Computed values

DFT (PBEsol) run on ordered Hf1.5Ti0.5VTa2C5 (#6) finished: average volume per atom = 10.8 Å3/atom
HSE06 hybrid DFT run on RuIrO4 (#109) finished: DOS within ~0.4 eV of EF = 0.318 states/eV per atom
PET-MAD-S 1.6+D3(BJ) (machine-learned potential) run on Sr2Cu2ZnO2Se2 (I4/mmm), (100) surface, 6.0 Å film finished: surface energy per unit area = 1.11 J m⁻²
DFT-LDA run on FeCo4Ni4 (I4/mmm), (001) surface, 3.5 Å film finished: net magnetization = 1.43 μ_B/atom
TM run on Ru3Ir2Co (P-3m1) finished: DOS within ~0.4 eV of EF = 1.076 states/eV per atom, DOS spin polarization near EF = -8.24 %, largest atomic spin magnetic moment = 1.457 μ_B
r2SCAN+rVV10 run on Ni3Cu2Al3 (#2) finished: DOS within ~0.4 eV of EF = 0.425 states/eV per atom
BEEF-vdW run on LaCoNiP2 (100) (#119), 3.8-Å-thick slab finished: computed band gap Eg = 0.00 eV
HSE06 hybrid DFT run on Ba2IrO3 (Immm) finished: DOS within ~0.2 eV of EF = 0.225 states/eV per atom
SCAN+rVV10 run on HfSnS2Te2 (#156), As dopant on a Te site (site 4 of 4), 1-in-12 replacement (remark: doubtful: it includes the strain energy of another functional's geometry) finished: substitutional energy = 0.66 eV
r2SCAN meta-GGA run on TaNb2CN2 (#156), neutral Nb-site vacancy (site 1 of 4), 48-atom simulation cell finished: DOS within ~0.4 eV of EF = 0.300 states/eV per atom
DFT (PBEsol) run on Ag4CuIn (110) (#123), 8.4-Å-thick slab finished: DOS within ~0.2 eV of EF = 0.397 states/eV per atom
LDA+U run on CsVF3 (#221), neutral F interstitial, 30-atom simulation cell (remark: doubtful) finished: M_tot per cell = 0.001 μ_B, largest atomic spin magnetic moment = 2.737 μ_B
r2SCAN+SOC run on HgZn2S2Te (100) (#44), 8.0-Å-thick slab finished: EA = 3.84 eV
r2SCAN meta-GGA run on HoTiGe (P4/nmm) finished: DOS within ~0.2 eV of EF = 0.736 states/eV per atom, DOS spin polarization near EF = -0.60 %, largest atomic spin magnetic moment = 4.093 μ_B [expt.: ordered moment = 10 μB (for Ho, 2 K, neutron powder diffraction)]
r2SCAN+rVV10 run on titanium trisulphide (#11), Ru dopant on a Ti site, 1-in-8 replacement finished: a-axis length = 5.059 Å, cell length b = 3.375 Å, unit-cell parameter c = 8.881 Å, doped-site bond distance d_avg, averaged over the 8 nearest neighbours = 2.527 Å, relative change in volume per atom = 1.169 %
HSE06 hybrid DFT run on MgTi2Pd4Zn (R-3m), neutral Ti vacancy, 32-atom cell, from the pure elements (remark: doubtful: it includes the strain energy of another functional's geometry) finished: E_form = 1.80 eV
BEEF-vdW run on Cu2Al4AsPSe4 (#21) finished: computed band gap Eg = 0.90 eV
r2SCAN meta-GGA run on SrAgBi (11-20) (#166), 5.0-Å-thick slab finished: DOS within ~0.2 eV of EF = 0.092 states/eV per atom
HSE06 hybrid DFT run on ScIn3Al4N8 (P3m1), Cd substituting for Al (site 2 of 4), 8.33% Cd (remark: doubtful) finished: M_tot per cell = 0.215 μ_B, largest atomic spin magnetic moment = 0.117 μ_B
PET-OMAD-S (machine-learned potential) run on AgSn4Se5 (#87) finished: ΔHf = -0.38 eV/atom
PBEsol+SOC run on MgLaYAl, (110)-oriented film, ca. 8 Å thick, outermost lanthanum exchanged for cerium finished: net magnetization = 0.23 μ_B/atom
r2SCAN meta-GGA run on RuCu4Au4 (I4/mmm) finished: DOS within ~0.4 eV of EF = 0.587 states/eV per atom, DOS spin polarization near EF = -44.81 %, largest atomic spin magnetic moment = 1.331 μ_B
HSE06 hybrid DFT run on CoCu2Al4, (100)-oriented film, ≈12-Å-thick layer with the outermost Al substituted by Mg, indices in the ordered crystal's lattice basis finished: E_vac − EF = 3.59 eV
DFT (PBEsol) run on Pb3SSe2 (010) (#11), 8.5-Å-thick slab finished: computed direct band gap = 1.134 eV